Task: estimate the r²SCANh result for Ta2Ti2Cu3O12 in No. 201.
Answer: net magnetic moment 0.00 μB/atom

Q: What does phonons at Γ and the response to a field (r²SCAN) give for ZnHgTe2 in No. 122 (temperature: 600, bands: hse06, carriers: holes, doping: 19)?
A: The static permittivity, as AMSET was given it is 16.3 and the polar phonon's effective energy is 14 meV.

In experiments on YSb (Fm-3m), the volume is 29.28 Å³/atom (diffraction).
Task: estimate the r²SCAN+rVV10 result for CsCl-type YSb in Pm-3m.
Answer: volume 27.1 Å³/atom

Task: estimate the r²SCAN result for PdTi4 in No. 139.
Answer: net magnetic moment 0.00 μB/atom

Task: estimate the r²SCAN result for Pt3Sc2Lu in No. 65.
Answer: shear modulus 46 GPa and Young's modulus 124 GPa

Q: What does r²SCAN give for HfPtO4 in No. 13?
A: The volume is 11.6 Å³/atom.

Task: estimate the r²SCAN result for the (210) surface of LiYAlB6 in Pmma.
Answer: surface energy 1.92 J/m2

Q: What does r²SCAN give for Cr2O4F in No. 85?
A: The net magnetic moment is 0.00 μB/atom.

Q: What does r²SCAN give for the (0 0 1) surface of Tl2Sb2O9P2 in No. 18?
A: The surface energy is 0.30 J/m2.

Q: What does HSE give for Al2Mg2SrN4 in No. 83?
A: The formation energy is -1.12 eV/atom.

Task: estimate the r²SCAN result for the (0 0 1) surface of GaSc4Ge3O4 in No. 111.
Answer: surface energy 1.12 J/m2

Task: estimate the Boltzmann equation in PET-MAD, on a structure that the potential relaxed and DFT didn't result for BaSrAlTaO6 in F-43m (temperature: 300).
Answer: share of the lattice thermal conductivity that is tunnelling between modes at 300 K by the Boltzmann equation in a learned potential 5.03 %, share of the heat-carrying phonons' scattering that is by four-phonon collisions at 300 K by the Boltzmann equation in a learned potential 4.9 %, free path beyond which half of the heat is carried at 300 K by the Boltzmann equation in a learned potential 24.5 nm, lattice thermal conductivity along a at 300 K by the Boltzmann equation in a learned potential 7.85 W/(m K), lattice thermal conductivity along b at 300 K by the Boltzmann equation in a learned potential 7.85 W/(m K) and lattice thermal conductivity along c at 300 K by the Boltzmann equation in a learned potential 7.85 W/(m K)